cadmium telluride (CdTe), temperature: 300 / DFT-HSE06 / largest principal value of the lattice thermal conductivity tensor at room temperature (HSE06, phonon BTE) 6.83 W/m-K / average lattice thermal conductivity without isotope scattering at room temperature from the Boltzmann transport equation using HSE06 6.95 W/m-K / proportion of heat-carrying phonon scattering due to 4-phonon interactions at room temperature (Peierls-Boltzmann equation, HSE06 hybrid functional) 23.7 % / phonon mean-free-path at a normalised accumulated thermal conductivity of 0.5 at room temperature (Peierls–Boltzmann equation, HSE06) 187.5 nm / lattice thermal conductivity along the a axis at room temperature from the Boltzmann transport equation with HSE06 6.83 W/m-K / HSE06 phonon thermal conductivity in the b direction at room temperature from Boltzmann transport theory 6.83 W/m-K; vs expt.: thermal conductivity = 7.5 W/(m K) (300 K)
Ba3As2P in P-62m, temperature: 300 / DFT-HSE06 / largest principal value of the lattice thermal conductivity tensor at room temperature (HSE06, phonon BTE) 2.41 W/m-K / average lattice thermal conductivity without isotope scattering at room temperature from the Boltzmann transport equation using HSE06 2.40 W/m-K / proportion of heat-carrying phonon scattering due to 4-phonon interactions at room temperature (Peierls-Boltzmann equation, HSE06 hybrid functional) 5.9 % / phonon mean-free-path at a normalised accumulated thermal conductivity of 0.5 at room temperature (Peierls–Boltzmann equation, HSE06) 26.8 nm / lattice thermal conductivity along the a axis at room temperature from the Boltzmann transport equation with HSE06 2.41 W/m-K / HSE06 phonon thermal conductivity in the b direction at room temperature from Boltzmann transport theory 2.41 W/m-K
CdSb-type zinc monoarsenide, temperature: 300 / DFT-HSE06 / largest principal value of the lattice thermal conductivity tensor at room temperature (HSE06, phonon BTE) 3.45 W/m-K / average lattice thermal conductivity without isotope scattering at room temperature from the Boltzmann transport equation using HSE06 3.21 W/m-K / proportion of heat-carrying phonon scattering due to 4-phonon interactions at room temperature (Peierls-Boltzmann equation, HSE06 hybrid functional) 9.2 % / phonon mean-free-path at a normalised accumulated thermal conductivity of 0.5 at room temperature (Peierls–Boltzmann equation, HSE06) 82.4 nm / lattice thermal conductivity along the a axis at room temperature from the Boltzmann transport equation with HSE06 2.86 W/m-K / HSE06 phonon thermal conductivity in the b direction at room temperature from Boltzmann transport theory 3.28 W/m-K; vs expt.: thermal conductivity = 2 W/(m K) (295 K, total conductivity measured at 2-400 K)
ordered Mg<sub>0.8</sub>Hg<sub>0.2</sub>S in Cmc2<sub>1</sub>, orthorhombic, temperature: 300 / DFT-HSE06 / largest principal value of the lattice thermal conductivity tensor at room temperature (HSE06, phonon BTE) 6.19 W/m-K / average lattice thermal conductivity without isotope scattering at room temperature from the Boltzmann transport equation using HSE06 4.42 W/m-K / proportion of heat-carrying phonon scattering due to 4-phonon interactions at room temperature (Peierls-Boltzmann equation, HSE06 hybrid functional) 14.3 % / phonon mean-free-path at a normalised accumulated thermal conductivity of 0.5 at room temperature (Peierls–Boltzmann equation, HSE06) 17.9 nm / lattice thermal conductivity along the a axis at room temperature from the Boltzmann transport equation with HSE06 2.85 W/m-K / HSE06 phonon thermal conductivity in the b direction at room temperature from Boltzmann transport theory 3.89 W/m-K
PtZnNa<sub>2</sub>O<sub>4</sub> in P2/c, monoclinic, temperature: 300 / DFT-HSE06 / largest principal value of the lattice thermal conductivity tensor at room temperature (HSE06, phonon BTE) 9.28 W/m-K / average lattice thermal conductivity without isotope scattering at room temperature from the Boltzmann transport equation using HSE06 6.38 W/m-K / proportion of heat-carrying phonon scattering due to 4-phonon interactions at room temperature (Peierls-Boltzmann equation, HSE06 hybrid functional) 7.4 % / phonon mean-free-path at a normalised accumulated thermal conductivity of 0.5 at room temperature (Peierls–Boltzmann equation, HSE06) 28.7 nm / lattice thermal conductivity along the a axis at room temperature from the Boltzmann transport equation with HSE06 4.83 W/m-K / HSE06 phonon thermal conductivity in the b direction at room temperature from Boltzmann transport theory 5.54 W/m-K
GaSbS<sub>4</sub> in P2/m, monoclinic, temperature: 300 / HSE06+D3 / largest principal value of the lattice thermal conductivity tensor at room temperature (HSE06, phonon BTE) 10.05 W/m-K / average lattice thermal conductivity without isotope scattering at room temperature from the Boltzmann transport equation using HSE06 7.23 W/m-K / proportion of heat-carrying phonon scattering due to 4-phonon interactions at room temperature (Peierls-Boltzmann equation, HSE06 hybrid functional) 4.6 % / phonon mean-free-path at a normalised accumulated thermal conductivity of 0.5 at room temperature (Peierls–Boltzmann equation, HSE06) 47.4 nm / lattice thermal conductivity along the a axis at room temperature from the Boltzmann transport equation with HSE06 8.66 W/m-K / HSE06 phonon thermal conductivity in the b direction at room temperature from Boltzmann transport theory 10.05 W/m-K
MgO in Fm-3m, temperature: 300 / DFT-HSE06 / largest principal value of the lattice thermal conductivity tensor at room temperature (HSE06, phonon BTE) 54.22 W/m-K / average lattice thermal conductivity without isotope scattering at room temperature from the Boltzmann transport equation using HSE06 60.91 W/m-K / proportion of heat-carrying phonon scattering due to 4-phonon interactions at room temperature (Peierls-Boltzmann equation, HSE06 hybrid functional) 10.7 % / phonon mean-free-path at a normalised accumulated thermal conductivity of 0.5 at room temperature (Peierls–Boltzmann equation, HSE06) 41.1 nm / lattice thermal conductivity along the a axis at room temperature from the Boltzmann transport equation with HSE06 54.22 W/m-K / HSE06 phonon thermal conductivity in the b direction at room temperature from Boltzmann transport theory 54.22 W/m-K; vs expt.: thermal conductivity = 36 W/(m K) (cubic)
AlGaO<sub>3</sub> in R-3, rhombohedral, temperature: 300 / DFT-HSE06 / largest principal value of the lattice thermal conductivity tensor at room temperature (HSE06, phonon BTE) 16.72 W/m-K / average lattice thermal conductivity without isotope scattering at room temperature from the Boltzmann transport equation using HSE06 15.57 W/m-K / proportion of heat-carrying phonon scattering due to 4-phonon interactions at room temperature (Peierls-Boltzmann equation, HSE06 hybrid functional) 3.8 % / phonon mean-free-path at a normalised accumulated thermal conductivity of 0.5 at room temperature (Peierls–Boltzmann equation, HSE06) 62.8 nm / lattice thermal conductivity along the a axis at room temperature from the Boltzmann transport equation with HSE06 14.82 W/m-K / HSE06 phonon thermal conductivity in the b direction at room temperature from Boltzmann transport theory 14.82 W/m-K